PtNiZn2 (Pmmm) by GGA-PBE -> cell volume per atom 13.4 Å³ per atom
wurtzite aluminum phosphide (P63mc) by MACE-MPA-0 (machine-learned potential) -> cell volume per atom 20.8 Å³ per atom
cubic cesium germanium bromide by r²SCAN -> cell volume per atom 33.8 Å³ per atom
GaBiSb2Se6 (P1), superlattice period 2 + 2 by GGA-PBE -> cell volume per atom 31.2 Å³ per atom
Li4In2SbAs (P4/mmm), superlattice period 1 + 1 by PET-OMAD-S (machine-learned potential) (remark: doubtful: it relaxed to a cell whose proportions differ from the given one's by over 8%) -> cell volume per atom 18.4 Å³ per atom
HfTiCN (P-6m2), superlattice period 4 + 4 by MACE-MPA-0 (machine-learned potential) -> cell volume per atom 11.1 Å³ per atom
NiAs-type iron telluride by SevenNet-l3i5 (machine-learned potential) -> cell volume per atom 18.5 Å³ per atom [observed: volume 17.67 Å³/atom (diffraction)]
FeRuCo2Ni2 (Pc), 2 + 2 superlattice by GGA-PBE -> cell volume per atom 11.6 Å³ per atom
CoPtNi (P3m1) by EAM (force field) -> cell volume per atom 12.2 Å³ per atom
Ga2AlAs3 (P3m1) by GGA-PBEsol -> cell volume per atom 23.0 Å³ per atom
InSn (P4/mmm), superlattice period 3 + 3 by GGA-PBE -> cell volume per atom 27.9 Å³ per atom
W2HfTiO8 (Pmmm), 1 + 1 superlattice by GGA-PBE -> cell volume per atom 11.7 Å³ per atom
ZrTi (P-6m2), superlattice period 1 + 1 by revPBE -> cell volume per atom 20.9 Å³ per atom
HfTiNb2C2N2 (P3m1), superlattice period 2 + 2 by r²SCAN -> cell volume per atom 10.9 Å³ per atom
Mn2SbAs (P-6m2), superlattice period 1 + 1 by GGA-PBEsol -> cell volume per atom 16.9 Å³ per atom
HfTiSi2O8 (Cmmm), superlattice period 2 + 2 by GGA-PBEsol -> cell volume per atom 9.6 Å³ per atom